Calculated properties

Li3Ga2 [R-3m] | PET-OMAD-S (machine-learned potential) | bulk modulus B: 39 GPa
rock-salt rubidium fluoride [Fm-3m] | PBEsol | bulk modulus B: 30 GPa [lab value: bulk modulus 26.2 GPa]
NaScS2 [R-3m] | PET-OMAD-S (machine-learned potential) | bulk modulus B: 53 GPa
Si (elemental silicon) | PBE | bulk modulus B: 89 GPa [lab value: bulk modulus 99 GPa (diamond)]
inverse perovskite La3InN | PBEsol | bulk modulus B: 72 GPa
SrMg3O4 [Pm-3m] | SevenNet-l3i5+D3(BJ) (machine-learned potential) | bulk modulus B: 117 GPa
TiTaW2 [P4/mmm] | r²SCAN | bulk modulus B: 229 GPa
HfZr2N3 [P-3m1] | SevenNet-0 (machine-learned potential) | bulk modulus B: 268 GPa
cubic perovskite CsHgF3 | PBEsol | bulk modulus B: 59 GPa
rock-salt cadmium monoxide | PBEsol | bulk modulus B: 146 GPa [lab value: bulk modulus 147 GPa (powder, high-pressure X-ray diffraction)]
beta-mercury(II) sulfide [F-43m], under 3 GPa | PBEsol | bulk modulus B: 74 GPa [lab value: HgS (phase not stated) at ambient pressure: bulk modulus 68.6 GPa]
ScNi2Ga [Fm-3m] | PBEsol | bulk modulus B: 148 GPa
fluorite-type LuH2 [Fm-3m] | PBEsol | bulk modulus B: 99 GPa
rock-salt CaS [Fm-3m] | PBE | bulk modulus B: 57 GPa [lab value: bulk modulus 56.7 GPa (298 K, isothermal)]
ZnSiN2 (zinc silicon nitride) [R3m], (0001)-plane biaxial strain: -4.5% | PBEsol | bulk modulus B: 238 GPa
TaWVRu [F-43m] | MACE-MPA-0 (machine-learned potential) | bulk modulus B: 291 GPa
Ti [P6/mmm] | r²SCAN | bulk modulus B: 119 GPa [lab value: bulk modulus 107 GPa (equation of state from high pressure-temperature diffraction)]
TiWN [P4/nmm] | PET-MAD-S 1.6 (machine-learned potential) | bulk modulus B: 218 GPa
cubic Laves phase CaPd2 | PET-OMAD-S (machine-learned potential) | bulk modulus B: 104 GPa
B1 rubidium chloride | PBEsol | bulk modulus B: 17 GPa [lab value: bulk modulus 16.22 GPa (rock salt, single crystal, from stiffness constants)]
2H-SnS2 [P-3m1], -0.8% biaxial strain in the (0001) plane | PBE+D3(BJ) | bulk modulus B: 38 GPa [lab value: unstrained SnS2 (P-3m1): bulk modulus 27.9 GPa]
TiFe [Pm-3m] | LDA | bulk modulus B: 227 GPa
AuPd2In [P-3m1] | PBEsol | bulk modulus B: 146 GPa
Pb3STe2 [P-3m1] | PBEsol | bulk modulus B: 49 GPa